DFT results

Calculations on V₂MgO₄ in Cmcm (spin-polarized, FM) with hybrid DFT (HSE06) (remark: doubtful: it includes the strain energy of another functional's geometry) yield a ΔEf of -2.7 eV/atom.

Calculations on SrWNiAs2 in I-4m2 with MACE-MPA-0 (machine-learned potential) yield a ΔEf of -0.4 eV/atom.

Calculations on KLiCrO4 in I-4 with hybrid DFT (HSE06) yield a cell parameter a of 5.557 Å, a unit-cell edge length c of 8.014 Å, a volumetric mass density of 2.174 g/cm3, an average distance from each atom to its closest neighbor of 1.841 Å, a minimum first-shell coordination distance d_min of O of 1.630 Å and a longest O–neighbour distance in the first coordination sphere of 1.630 Å.

Calculations on cubic perovskite TiBaO₃ (under 4 GPa) with DFT-PBEsol (remark: doubtful) yield a harmonic mean of the directional hole effective masses of 1.085 mₑ.

Calculations on Nb3Cr5C4 in P4mm (spins alternating (110) planes) with optPBE-vdW yield a net magnetic moment μ of 0.0 μB per atom.

With DFT-PBEsol, we obtain for VMgO₃ in Cmcm ((010) plane strained biaxially by -3%, remaining dimensions unchanged) a reflectivity at 589 nm of 9.065 %, an index of refraction n for 589 nm light of 1.799, an extinction coefficient k at 589 nm of 0.282, an index of refraction n for 193 nm light of 2.021 and an extinction coefficient k at 193 nm of 1.031.

Calculations on Ca₂GeS₄ in P2₁/m (uniaxial [001] strain of -1.2%) with hybrid DFT (HSE06) yield a cell parameter a of 6.580 Å, a lattice constant b of 6.701 Å, a unit-cell edge length c of 7.646 Å, a volumetric mass density of 2.897 g/cm3, an average distance from each atom to its closest neighbor of 2.376 Å and a minimum first-shell coordination distance d_min of Ca of 2.827 Å. Experimentally, unstrained Ca2GeS4 (orthorhombic, Pnma) has a density of 2.58 g/cm³.

With DFT-PBEsol, we obtain for BaLaCoRuO6 in I-4 a ΔEf of -2.1 eV/atom.

With hybrid DFT (HSE06), we obtain for AlAgS₂ in Pna2₁ (uniaxial [001] strain of +1.5%) a computed E_gap of 3.2 eV. As measured, unstrained AlAgS2 (I-42d) has a band gap of 3.13 eV (single crystal, room-temperature gap).

Calculations on PdTi₆Se₂ in P6̄2m with DFT (LDA) (remark: doubtful: it includes the strain energy of another functional's geometry) yield a ΔEf of -0.7 eV/atom.

Calculations on AlZn₂Au₈ in C2/m (-1% equibiaxial strain in (100)) with DFT-PBEsol yield an atomic volume of 16 A^3/atom.

With PET-OMAD-S (machine-learned potential), we obtain for Al₆AgBa in P4/mmm a ΔEf of -0.2 eV/atom.